CaGa₂P₂ (#194) by HSEsol => theoretical E_gap 0.64 eV
potassium tellurite (#147) by HSE => theoretical E_gap 4.77 eV
InGaSSe (P3m1) by HSE06@PBE => theoretical E_gap 1.22 eV
Ga₄GeS₈ (#12) by GGA-PBEsol (remark: doubtful: it relaxed to a cell whose proportions differ from the given one's by over 8%) => theoretical E_gap 0.56 eV
ordered VAs₀.₅P₀.₅ (#38) by GGA-PBEsol => theoretical E_gap 0.00 eV
In₂Sb₂Se₃Te₃ (#8), two-dimensional (2D) nanosheet, 1L by PBE+D3 => theoretical E_gap 0.52 eV
Ga3As2Sb (Imm2), (010) surface, 12.5 Å film by HSE06+D3(BJ) => theoretical E_gap 1.23 eV
BN, (110) film, about 8 Å thick by HSE06@PBE => theoretical E_gap 3.91 eV
zinc-blende CdS (F-43m), (110) surface, 14.6 Å film by PBE0@PBE => theoretical E_gap 2.95 eV; vs experimental value: bulk CdS (zincblende, F-43m): band gap 2.4 eV (300 K, direct)
In₃P₂As (#44) by GGA-PBEsol => theoretical E_gap 0.21 eV
B2 potassium chloride by revPBE => theoretical E_gap 5.47 eV; vs experimental value: KCl (NaCl structure, Fm-3m): band gap 8.5 eV (approximate value)
SnSiO4 (Cc) by SCAN => theoretical E_gap 3.30 eV
NiAgCu₂ (100) surface (#119), 7.4 Å thick film by LDA => theoretical E_gap 0.00 eV
W₄CrMoN₆ (#1) by HSE => theoretical E_gap 0.00 eV
Mg₂SnS₃ (#164) by WC => theoretical E_gap 1.03 eV
ScInGaAlN₄ (#6) by HSE => theoretical E_gap 2.97 eV
Sn₃S₂Se₄ (#12), two-dimensional (2D) nanosheet, 2-layer-thick film by HSE06@PBE => theoretical E_gap 1.68 eV
CdI2-type palladium ditelluride (10-10) surface, 7.1 Å thick film by GGA-PBEsol => theoretical E_gap 0.00 eV; vs experimental value: bulk PdTe2 (P-3m1): band gap 0 eV (a metal, no gap)
SnPtS2TeSe, sheet by LDA => theoretical E_gap 0.26 eV
WC (P63/mmc), (10-10) surface, 5.1 Å film by GGA-PBEsol => theoretical E_gap 0.00 eV; vs experimental value: bulk WC (P-6m2): band gap 0 eV (a metal, no gap)
ordered Cs₀.₅K₀.₅F (110) surface (#123), 8.8 Å thick film by RPBE => theoretical E_gap 4.22 eV
Mn₂CoPd (#123) by r²SCAN => theoretical E_gap 0.00 eV
hcp iron (11-20) surface (#194), 7.3 Å thick film by LDA (VWN) (remark: doubtful) => theoretical E_gap 0.00 eV; vs experimental value: bulk Fe (Im-3m): band gap 0 eV (a metal, no gap)
ordered Ga₀.₅Al₁.₅O₃ (11-20) surface (#148), 4.8 Å thick film by PBE+D3(BJ) => theoretical E_gap 2.90 eV; vs experimental value: Ga0.5Al1.5O3 (alloy, R-3c): band gap 7.88 eV (film, XPS energy-loss onset)